Simulation summary

| compound | symmetry | system | observed | theory | remark | result |
|---|---|---|---|---|---|---|
| PtPd2 | P-3m1 | +3% biaxial strain in the (0001) plane, other dimensions held | - | EAM (force field) | - | lowest Γ-point phonon frequency excluding acoustic modes (imaginary reported as negative) 56.38 cm^-1 |
| CoFeTiSi | F-43m | +1.5% biaxial strain in the (001) plane | unstrained CoFeTiSi (F-43m): saturation moment per atom 0.3108 μB (magnetometry) | WC | - | net magnetic moment μ 0.2 μ_B/atom |
| Al<sub>2</sub>Ga<sub>2</sub>InSb<sub>5</sub> | I-4m2 | - | - | PET-MAD-S 1.6 (machine-learned potential) | without LO-TO splitting | highest phonon wavenumber at q = 0 (without LO–TO splitting) 327 cm^-1 |
| RuWTaTi | P4mm | - | - | MACE-MPA-0 (machine-learned potential) | - | bulk modulus B 233 GPa |
| InRu<sub>2</sub>Hf | Fm-3m | - | - | PET-OMat-S (machine-learned potential) | - | G<sub>VRH</sub> 77.56 GPa; E<sub>Hill</sub> 203.2 GPa; elastic stiffness c11 270.3 GPa; elastic stiffness c12 132.3 GPa; elastic stiffness c44 83.82 GPa; Poisson's ratio (Voigt–Reuss–Hill average) 0.310 |
| AgTiZr | I4mm | -1% uniaxial strain along [100] | - | DFT (PBEsol) | - | calculated energy band gap 0.0 eV |
| In2GaAlP4 | No. 156 | at 2 GPa | - | PET-MAD-S 1.6 (machine-learned potential) | without LO-TO splitting | highest phonon wavenumber at q = 0 (without LO–TO splitting) 451 cm^-1 |
| HfGe | Pnma | - | - | DFT (PBEsol) | - | atomic volume 18 Å³/atom |
| Os<sub>2</sub>N | P6<sub>3</sub>/mmc | - | - | HSEsol | - | calculated energy band gap 0.0 eV |
| Al<sub>3</sub>Mn<sub>5</sub> | Im-3m | - | - | MACE-MPA-0 (machine-learned potential) | - | lowest Γ-point phonon frequency excluding acoustic modes (imaginary reported as negative) 86.93 cm^-1 |
| ZnNiSc<sub>2</sub> | Fm-3m | - | - | BLYP | - | formation energy per atom -0.5 eV atom⁻¹ |
| NbCaP<sub>2</sub> | R-3m | - | - | PET-OMAD-S (machine-learned potential) | without LO-TO splitting | highest phonon wavenumber at q = 0 (without LO–TO splitting) 349 cm^-1 |